MACE-MPA-0 (machine-learned potential) run on In2AlP2As (No. 8), O_i^{0}, 36-atom cell, chemical potentials of the pure elements finished: ΔEf = -2.36 eV
r²SCAN+D3(BJ) run on TaPtSe3Te (No. 8), two-dimensional structure, number of layers: 1 finished: cleavage energy Ecl = 0.42 J/m2
DFT-r2SCAN run on ScIn (No. 123) finished: cell length a = 3.231 Å, c lattice constant = 4.264 Å
DFT-PBEsol run on Mg2MnNi3(10-10) (No. 194), 8.4 Å thick film finished: calculated band gap = 0.00 eV
vdW-DF2 run on FeCoAl2 (Pmma), Sn substituting for Al (next to 2 Co and 6 Fe), 1 in 16 (remark: doubtful: it includes the strain energy of another functional's geometry) finished: substitutional energy = 1.97 eV
DFT-HSE06 run on CaPtZnAl2(100) (No. 107), 10.3 Å thick film finished: calculated band gap = 0.00 eV
DFT-r2SCAN run on Rb2ZrCl4Br2 (No. 12) finished: cell length a = 12.85 Å, b lattice parameter = 7.326 Å, c lattice constant = 7.366 Å
r²SCAN+D3(BJ) run on Ca3MgO4 (Pmmm), Li substituting for Mg, 1 in 4 (remark: doubtful: the moment doesn't fit the electron count, so bands are partly filled on this k-mesh) finished: total spin moment per cell = 0.677 Bohr magnetons, maximum spin magnetic moment on a single atom = 0.062 Bohr magnetons
HSE06+D3 run on Ga3TeSeS (No. 8), two-dimensional structure, layer count 2 finished: calculated band gap = 2.05 eV
N12 run on RhSn2 (No. 140), Ge_Sn, 1 out of 16 (remark: doubtful: it includes the strain energy of another functional's geometry) finished: substitutional energy = 0.40 eV
r²SCAN+SOC run on TaWMoCo9 (R3m), Nb substituting for Ta, 1 in 4 (remark: doubtful: it includes the strain energy of another functional's geometry) finished: substitutional energy = 0.26 eV
r²SCAN+SOC run on Nb2W2CN3 (P3m1), Bi substituting for W (site 1 of 4), 25% Bi finished: D(E) averaged from about 0.4 eV below to about 0.4 eV above EF = 0.273 states/eV per atom
PET-OMAD-S (machine-learned potential) run on Pt7Ag4(001) (No. 12), 6.7 Å thick film finished: surface energy γ = 1.68 J/m2
DFT-r2SCAN run on HfPtGe (No. 62), Sn_Ge, 1 out of 8 finished: substitutional energy = 1.12 eV
DFT-HSE06 run on In5GaPSb5 (No. 8) finished: calculated E_gap (HOMO-LUMO) = 0.177 eV
DFT-r2SCAN run on CsRb4Br5 (No. 71), Ba_Rb (site 2 of 2), 1 out of 12 finished: cell length a = 4.987 Å, b lattice parameter = 7.064 Å, c lattice constant = 24.95 Å, mean dopant-site bond length (CN = 6) = 3.272 Å, relative variation of the volume per atom = 2.078 %
PET-OMat-S (machine-learned potential) run on Cu3SbTe4(100) (No. 121), 12.1 Å thick film finished: surface energy γ = 0.41 J/m2
DFT-HSE06 run on NiFe (No. 141) finished: magnetic moment = 1.99 Bohr magnetons per atom [experiment: Fe0.5Ni0.5 (alloy, Fm-3m): saturation moment per atom = 1.65 μB (magnetisation)]
TM run on Ag3Sn (I4/mmm), Cd substituting for Ag (site 1 of 2), 1 in 24 finished: D(E) averaged from about 0.4 eV below to about 0.4 eV above EF = 0.311 states/eV per atom
SOGGA run on Fe2Ge3 (No. 116), V_Ge^{0} (4-fold site), supercell size: 40 atoms, chemical potential limit: Ge-rich (remark: doubtful: it includes the strain energy of another functional's geometry) finished: ΔEf = 3.50 eV
DFT-r2SCAN run on Cd3O2Cl2 (P21/c), (001) surface, 14.9 Å film finished: electron affinity χ = 4.33 eV
HISS run on Sn2GeS2Se4, two-dimensional structure finished: ionization energy = 6.80 eV
DFT-PBEsol run on SrTiO3(100) (No. 11), 16.1 Å thick film finished: ionization energy = 5.62 eV [experiment: SrTiO3 (cubic perovskite, Pm-3m): ionisation energy = 7.5 eV ((001) face, photoelectron spectroscopy)]
DFT-r2SCAN run on Y3Ga2Sn2 (No. 12) finished: crystal density = 6.162 g/cc, mean nearest-neighbour distance = 2.776 Å, cell length a = 11.20 Å, b lattice parameter = 4.317 Å, c lattice constant = 7.820 Å, angle between the a and c axes of the conventional cell = 113.5 deg